With SevenNet-l3i5 (machine-learned potential), we obtain for VRuPt2 (space group P4/mmm) a volume of 14.5 A^3/atom. Calculations on Mg2CoSn (space group P63/mmc) (-1% uniaxial strain along [11-20]) with r2SCAN+rVV10 yield a computed VBM–CBM gap of 0.00 eV. With BEEF-vdW, we obtain for HfZr$_{3}$Zn$_{2}$N$_{2}$ (space group Cm) (remark: doubtful: it includes the strain energy of another functional's geometry) a ΔH$_{f}$ of -0.94 eV per atom. Calculations on In2GaAl2N5 (space group Cm) with PBEsol yield a B$_{0}$ of 170 GPa. Calculations on HgCd$_{3}$O$_{4}$ (space group Pmmm) with BEEF-vdW yield a lowest optical-branch frequency at the BZ center (negative for an imaginary mode) of 69.12 cm-1. With r2SCAN+rVV10, we obtain for Sn2Ge2SSe3 (space group Pm) (+3% biaxial strain in the (001) plane, other dimensions held) an average nearest-neighbor distance of 2.608 angstrom, a shortest Sn–neighbor distance in the first coordination shell of 2.619 angstrom and a longest center-to-vertex distance in the Sn coordination polyhedron of 2.760 angstrom. Calculations on Ga$_{3}$BN$_{4}$ (space group P-43m) with r2SCAN+D3(BJ) yield a volume of 9.9 A^3/atom. Calculations on CO$_{2}$ (space group Ibam) with r2SCAN yield a computed VBM–CBM gap of 6.77 eV. Calculations on luzonite-type InGa$_{3}$N$_{4}$ with r2SCAN yield a computed VBM–CBM gap of 1.34 eV. Measurements on InGa3N4 (alloy, P63mc) find a band gap of 2.55 eV (film, 105 nm, 295 K, optical transmission). Calculations on AlIn$_{4}$P$_{4}$Sb (space group P1) with r2SCAN yield a ΔH$_{f}$ of -0.39 eV per atom. With optPBE-vdW, we obtain for Ta$_{3}$NbN$_{4}$O$_{4}$ (space group P1) a ΔH$_{f}$ of -2.08 eV per atom. Calculations on 4H-Ge (space group P63/mmc) with LDA (remark: without LO-TO splitting) yield a highest Γ-point phonon frequency of 293 cm-1. Measurements on Ge (diamond type, Fd-3m) find a highest zone-centre phonon of 301 cm⁻¹ (Raman scattering). With PBEsol, we obtain for AlPbO$_{3}$ (space group P-31m) (+0.5% uniaxial strain along [11-20]) an E$_{strain}$ of 0.186 meV per atom and a uniaxial stress (tension positive) of 0.796 GPa. With r2SCAN, we obtain for Pd$_{5}$CdAs (space group P4/mmm) a ΔH$_{f}$ of -0.42 eV per atom. Calculations on LaSI (space group R-3m) with DD-RSH-CAM yield a computed E$_{g}$ (direct) of 4.424 eV. Calculations on HfTi2S4Se2 (space group P-3m1) with rVV10 yield a mean density of states in a window of roughly ±0.2 eV centred on E$_{F}$ of 0.199 states/eV per atom, a modulus of rigidity (Hill average) of 24.43 GPa, a modulus of elasticity (Hill average) of 60.75 GPa, an elastic stiffness c11 of 124.8 GPa, an elastic stiffness c12 of 28.04 GPa and an elastic stiffness c13 of 13.66 GPa.